Computed values

## rock-salt EuS
rev-vdW-DF2 results
enthalpy of formation: -2.30 eV/atom
experimental value: formation enthalpy = -106.7 kcal/mol (298 K)

## Y₃Sc₂Al₃O₁₂ garnet
GGA-PBEsol results
enthalpy of formation: -3.48 eV/atom

## KSi₂P₃ (space group C2/c, monoclinic)
revPBE results
enthalpy of formation: -0.36 eV/atom

## Co2TiGa (space group Fm-3m)
r²SCAN+D4 results
enthalpy of formation: -0.52 eV/atom
experimental value: formation enthalpy = -217 kJ/mol (give or take 0.027, at 298 K, by direct synthesis calorimetry)

## rock-salt AgCl (space group Fm-3m), on the r2SCAN structure
RPA results
enthalpy of formation: -0.61 eV/atom
experimental value: formation enthalpy = -127 kJ/mol (298.15 K)

## Pr₂Te₄O₁₁ (space group C2/c, monoclinic)
GGA-PBEsol results
enthalpy of formation: -1.86 eV/atom

## orthorhombic LaInO3 (space group Pnma)
MS2 results
enthalpy of formation: -2.57 eV/atom

## FePS₃ (space group C2/m, monoclinic)
vdW-DF2 results
enthalpy of formation: -0.28 eV/atom

## trirutile CoSb₂O₆
HSE06+D3 results
remark: D3 may have made this false
enthalpy of formation: -1.54 eV/atom

## Rb2CuCl4 (space group Cmce)
rev-vdW-DF2 results
enthalpy of formation: -1.53 eV/atom

## CsSnI₃ (space group Pnma, orthorhombic)
r2SCAN meta-GGA results
remark: it relaxed far from the starting structure
enthalpy of formation: -1.06 eV/atom

## CeCu₂Si₂ (space group I4/mmm, tetragonal)
OFR2 results
enthalpy of formation: -0.57 eV/atom